Simulation summary

| formula | space group | case | theory | remark | result | expt. |
|---|---|---|---|---|---|---|
| SnGe2Si5 | R3m | - | optB88-vdW | doubtful: it includes the strain energy of another functional's geometry | formation energy 0.10 eV/atom | - |
| LaIn₂BiTeS₃ | Pm | - | PBEsol | doubtful | electron effective mass m* 0.13 m_0 | - |
| Li₄Sn₂Se₃STe₂ | P1 | - | HSE06 | - | formation energy -0.87 eV/atom | - |
| ScGaAlN₃ | I4mm | (110) in-plane biaxial strain of +4.5%, no out-of-plane cell relaxation | HSE06 | - | computed band gap 2.07 eV | - |
| tetragonal germanium phosphide | - | - | r2SCAN | - | incompressibility 86 GPa | - |
| Zr₄CoAg | P4/mmm | - | PBEsol | - | C13 98.13 GPa; C33 156.1 GPa; C44 56.87 GPa; largest on-site spin moment 0.606 μ_B; Poisson's ratio νH in the Hill approximation 0.331; polycrystalline P-wave velocity 4.870 km/s | - |
| MgPt6Ag | Fm-3m | - | PBEsol | - | min. optical phonon freq. at Γ (imag. as negative) 91.75 cm⁻¹; λ 0.374; mean free path of electrons at room temperature 8.593 nm | - |
| CaNiIn₂ | Cmcm | - | optPBE-vdW | - | cell volume per atom 22.0 Å³/atom | - |
| ZrAuGa | F4̄3m | - | HSE06 | - | computed lowest direct bandgap 1.014 eV | - |
| Fe2AlB2 | Cmmm | - | HSE06 | - | magnetic moment 0.63 μ_B/atom | net moment 0.48 μB/atom (at 2 K, by magnetometry, on a single crystal) |
| Ge₅Si | P2₁ | - | PBEsol | - | incompressibility 63 GPa | - |
| In₃Al₂Sb₂As₃ | R3m | - | PET-MAD-S 1.6 (machine-learned potential) | without LO-TO splitting | highest-frequency Γ mode without LO–TO splitting 357 cm⁻¹ | - |